First-principles data

When Ga2 Pd13 (#2) is calculated with r2SCAN, the cell volume per atom is 14.8 Å^3/atom.
We ran r2SCAN+U on U2ClF6 (C2/m) and found that its cell volume per atom is 16.0 Å^3/atom.
We ran r2SCAN+U on Tl4Ni7(PO4)6 (Cm) and found that its cell volume per atom is 12.2 Å^3/atom. When Tl4Ni7(PO4)6 (Cm) is measured, the volume is 12.13 Å³/atom (diffraction).
When Ga3 Mg8 (#2) is calculated with r2SCAN, the cell volume per atom is 20.2 Å^3/atom.